Calculated properties

According to HSE03, PdPtSi2 in P4mm, tetragonal (+1% [100] uniaxial strain, lateral dimensions fixed) has a mean density of states in a window of roughly ±0.2 eV centred on E_F of 0.150 states/eV per atom, a mean Fermi speed of 8.759 10⁵ m/s, an E_strain of 0.832 meV atom⁻¹ and a uniaxial stress σ (positive in tension) of 1.950 GPa.
According to GGA-PBEsol, Zr2IrCo3Si4 in P-4m2 has a mean density of states in a window of roughly ±0.2 eV centred on E_F of 0.538 states/eV per atom.
According to r²SCAN-L, VPd3 in Pm-3m, cubic (+1% equibiaxial strain in (001)) has a mean density of states in a window of roughly ±0.2 eV centred on E_F of 0.976 states/eV per atom, an electron spin polarization in an energy window around E_F of 71.67 %, a maximum atom-resolved spin moment of 1.559 μB, an E_strain of 0.918 meV atom⁻¹ and an average in-plane stress (tensile positive) of 2.086 GPa.
At the LDA level, YRh2P2 in P4/nmm, tetragonal (+2% [001] uniaxial strain, lateral dimensions fixed) shows a mean density of states in a window of roughly ±0.2 eV centred on E_F of 0.500 states/eV per atom.
According to LDA+U, Cs2WI6 in Fm-3m, cubic has a mean density of states in a window of roughly ±0.2 eV centred on E_F of 1.067 states/eV per atom.
According to LDA, V3Mo4 in I4/mmm (+1.5% biaxial strain in the (110) plane) has a mean density of states in a window of roughly ±0.2 eV centred on E_F of 0.640 states/eV per atom.
At the LAK level, Hf3Zr3GaBi2 in P-62m, hexagonal (+4.5% equibiaxial strain in (11-20)) shows a mean density of states in a window of roughly ±0.2 eV centred on E_F of 0.266 states/eV per atom.
According to GGA-PBEsol, AgAuBi8 in C222 (remark: doubtful) has a mean density of states in a window of roughly ±0.2 eV centred on E_F of 0.412 states/eV per atom.
At the OFR2 level, ZrPdAuTl in F-43m, cubic shows a mean density of states in a window of roughly ±0.2 eV centred on E_F of 0.417 states/eV per atom and a mean Fermi speed of 6.286 10⁵ m/s.
According to r²SCAN, In2Al3N4Sb in Imm2, orthorhombic has a mean density of states in a window of roughly ±0.2 eV centred on E_F of 0.131 states/eV per atom, a G_Hill of 61.40 GPa, a Young's modulus (Voigt–Reuss–Hill average) of 159.2 GPa, a Voigt-Reuss-Hill Poisson ratio ν_VRH of 0.296, a polycrystalline longitudinal sound velocity of 6.264 km/s and a shear sound speed (polycrystalline) of 3.369 km/s.
According to HISS, Pd3Cu2 in R-3m (on the lattice of Ni3Cu2) has a mean density of states in a window of roughly ±0.2 eV centred on E_F of 0.498 states/eV per atom.
According to r²SCAN, PdAgSn in P4/nmm has a mean density of states in a window of roughly ±0.2 eV centred on E_F of 0.414 states/eV per atom.
According to HSE, Co3Pb in Cmcm has a mean density of states in a window of roughly ±0.2 eV centred on E_F of 0.199 states/eV per atom, an electron spin polarization in an energy window around E_F of 33.74 % and a maximum atom-resolved spin moment of 1.843 μB.
According to HSE, Ca2N2I in C2/c has a mean density of states in a window of roughly ±0.2 eV centred on E_F of 0.151 states/eV per atom.
At the PBEsol+SOC level, WMn2Al in P4/mmm, tetragonal shows a mean density of states in a window of roughly ±0.2 eV centred on E_F of 1.004 states/eV per atom, a maximum atom-resolved spin moment of 0.418 μB and a maximum absolute site-resolved orbital moment m_orb of 0.029 μB.
According to GGA-PBEsol, PtAuAg2 in R-3m, rhombohedral (+2.4% [0001] uniaxial strain, lateral dimensions fixed) has a mean density of states in a window of roughly ±0.2 eV centred on E_F of 0.344 states/eV per atom, a mean Fermi speed of 9.519 10⁵ m/s and a uniaxial stress σ (positive in tension) of 5.292 GPa.
According to WC, a two-dimensional crystal of TiCl3 has a mean density of states in a window of roughly ±0.2 eV centred on E_F of 0.886 states/eV per atom, an electron spin polarization in an energy window around E_F of 100 % and a maximum atom-resolved spin moment of 0.774 μB.
At the GGA-PBEsol level, SrPt3B in P4mm, tetragonal shows a mean density of states in a window of roughly ±0.2 eV centred on E_F of 0.355 states/eV per atom, a G_Hill of 50.54 GPa, a Young's modulus (Voigt–Reuss–Hill average) of 137.7 GPa, a C11 of 225.7 GPa, a C12 of 141.2 GPa and a C13 of 132.4 GPa.
At the HSE level, LuZrInAl in P4mm, tetragonal shows a mean density of states in a window of roughly ±0.2 eV centred on E_F of 0.640 states/eV per atom and a mean Fermi speed of 4.067 10⁵ m/s.
At the r²SCAN+D3(BJ) level, Nb3Se2 in I4/mmm, tetragonal (+2% equibiaxial strain in (001)) shows a mean density of states in a window of roughly ±0.2 eV centred on E_F of 0.427 states/eV per atom, an E_strain of 16.86 meV atom⁻¹ and an average in-plane stress (tensile positive) of 7.076 GPa.
According to WC, Mo2Nb2CN in P3m1, trigonal has a mean density of states in a window of roughly ±0.2 eV centred on E_F of 0.520 states/eV per atom.
According to r²SCAN+rVV10, ZrTiSe3Te in Cm, monoclinic (at 4.5 gigapascals) (remark: doubtful: the average over energy may be far from the value at the Fermi level itself, and can even change the other way) has a mean density of states in a window of roughly ±0.2 eV centred on E_F of 0.190 states/eV per atom.
At the r²SCAN level, VNb5Sn2 in P-4m2, tetragonal (remark: doubtful: the cells may differ in a second way, such as a distortion that only some of them made, so their differences needn't come from the stated change) shows a mean density of states in a window of roughly ±0.2 eV centred on E_F of 1.406 states/eV per atom.
At the MS-B86bl level, Ni5Co2Sn in I4/mmm, tetragonal shows a mean density of states in a window of roughly ±0.2 eV centred on E_F of 0.785 states/eV per atom, an electron spin polarization in an energy window around E_F of -45.37 % and a maximum atom-resolved spin moment of 1.869 μB.
According to r²SCAN+rVV10, Rh2RuAl4 in R3m (remark: doubtful: the average over energy may be far from the value at the Fermi level itself, and can even change the other way) has a mean density of states in a window of roughly ±0.2 eV centred on E_F of 0.582 states/eV per atom.
According to GGA-PBEsol, TiCrN in P4/nmm, tetragonal has a mean density of states in a window of roughly ±0.2 eV centred on E_F of 0.583 states/eV per atom, a G_Hill of 167.3 GPa, a Young's modulus (Voigt–Reuss–Hill average) of 418.1 GPa, a C11 of 507.0 GPa, a C12 of 167.3 GPa and a C13 of 157.1 GPa.
According to GGA-PBEsol, Sc2CoAl4Ge2 in I4/mmm, tetragonal (-3.6% equibiaxial strain in (100)) has a mean density of states in a window of roughly ±0.2 eV centred on E_F of 0.283 states/eV per atom, an E_strain of 34.96 meV atom⁻¹ and an average in-plane stress (tensile positive) of -10.10 GPa.
At the GGA-PBEsol level, Fe2Pt2PdNi2 in C2/m, monoclinic (+1% [001] uniaxial strain) shows a mean density of states in a window of roughly ±0.2 eV centred on E_F of 0.913 states/eV per atom, an electron spin polarization in an energy window around E_F of -50.24 %, a maximum atom-resolved spin moment of 2.853 μB, an E_strain of 0.716 meV atom⁻¹ and a uniaxial stress σ (positive in tension) of 1.891 GPa.
According to HSE12s, TiTa4Cr5 in P4/mmm, tetragonal has a mean density of states in a window of roughly ±0.2 eV centred on E_F of 0.988 states/eV per atom.
According to LDA, ordered SnS0.5Se0.5 in R3m, rhombohedral (cell parameters taken from Ge2SSe) has a mean density of states in a window of roughly ±0.2 eV centred on E_F of 0.305 states/eV per atom and a mean Fermi speed of 6.531 10⁵ m/s.
According to GGA-PBEsol, hcp Ni in P63/mmc, hexagonal (+3% [0001] uniaxial strain, lateral dimensions fixed) has a mean density of states in a window of roughly ±0.2 eV centred on E_F of 1.972 states/eV per atom, a mean Fermi speed of 2.197 10⁵ m/s, an electron spin polarization in an energy window around E_F of -82.70 %, a maximum atom-resolved spin moment of 0.635 μB, an E_strain of 10.21 meV atom⁻¹ and a uniaxial stress σ (positive in tension) of 10.58 GPa. When unstrained Ni (Fm-3m) is measured, the ordered moment is 0.62 μB (for Ni, neutron scattering).
According to LDA, La2InO2 in I4/mmm, tetragonal (-0.8% equibiaxial strain in (001)) has a mean density of states in a window of roughly ±0.2 eV centred on E_F of 0.852 states/eV per atom.